DFT results

triclinic C4H5N3O5 (space group P-1); HISS; theoretical band gap: 4.03 eV
Ir3RuSe8 (space group R-3); SevenNet-0 (machine-learned potential); formation energy: -0.34 eV per atom
monoclinic Cu7Sn3 (space group C2/m), +1.5% [001] uniaxial strain; r2SCAN; volume: 14.9 Å³ per atom
orthorhombic Sr2Rh2Ni (space group Immm); PBEsol; volume: 21.0 Å³ per atom
orthorhombic Ti4MoSi3 (space group Cmmm); PBEsol+DMFT; theoretical band gap: 0.00 eV
monoclinic SO3 (sulphur trioxide) (space group P21/c); DD-r2SCANH; theoretical smallest direct gap: 10.20 eV; median energy of the optical transitions: 16.14 eV
CBr3F3Ge (space group C2/m), on the lattice of CCl3F3Ge; r2SCAN+D3(BJ); hole mass (harmonic mean over directions): 1.770 m_e
rhombohedral BaPb3 (space group R-3m); WC; volume: 33.0 Å³ per atom
tetragonal AgCo4 (space group I4/m), in the unit cell of RhCo4; PBEsol; largest spin moment on one atom: 1.604 μB
tetragonal RbAgBr3 (space group I4/m), uniaxial [100] strain of +3%, laterally clamped; r2SCAN; theoretical band gap: 0.00 eV
trigonal InAlSbAs (space group P3m1); r2SCAN; density: 4.864 g/cm³; mean distance to the nearest neighbour: 2.564 Å; lattice constant a: 4.331 Å; lattice constant c: 7.113 Å; mean distance from the Sb site to its 4 nearest neighbours: 2.705 Å
Ca2CoNi3 (space group C2/m), +1.2% uniaxial strain along [010]; PBEsol; longest distance from Co to its first shell of neighbours: 2.484 Å; mean transverse strain: -0.313 %
trigonal HfRh2P2 (space group P-3m1); rMS-RPBEl; volume: 15.5 Å³ per atom
tetragonal LaAuCuGa2 (space group P4/nmm), ε_biax = +1% in the (001) plane; LAK; density of states within about 0.2 eV of the Fermi level: 0.517 states/eV per atom
tetragonal VAu4 (space group I4/m), ferromagnetic alignment; r2SCAN; density of states within about 0.4 eV of the Fermi level: 0.578 states/eV per atom; spin polarisation near the Fermi level: 52.09 %; largest spin moment on one atom: 2.045 μB [observed: VAu4 (I4/m): ordered moment 1 μB (for V, pulsed-field magnetization)]
Ge2SSe, sheet; PBEsol; formation energy: -0.20 eV per atom
rhombohedral MgAlInSiO6 (space group R3); mBJ (remark: doubtful); hole mass (harmonic mean over directions): 2.721 m_e
rhombohedral Ti2Mo5 (space group R-3m); MS0; theoretical band gap: 0.00 eV
rhombohedral KYSe2 (space group R-3m); HSE06; theoretical band gap: 2.77 eV
monoclinic C2N4O4S3 (space group C2/c), pressure: 4.5 GPa; PET-OMAD-S+D3(BJ) (machine-learned potential); lowest optical phonon at the zone centre (negative if imaginary): 81.38 cm⁻¹
orthorhombic Ir6GaAl5 (space group Cmmm); PBEsol; formation energy: -0.84 eV per atom
orthorhombic TaNbMo2 (space group Pmmm), ε_biax = -2% in the (010) plane; SOGGA; volume: 15.9 Å³ per atom
monoclinic VTaS4 (space group P2/c); r2SCAN; lowest optical phonon at the zone centre (negative if imaginary): -75.74 cm⁻¹
trigonal Cr2SbTe6 (space group P-31m); LDA; volume: 25.6 Å³ per atom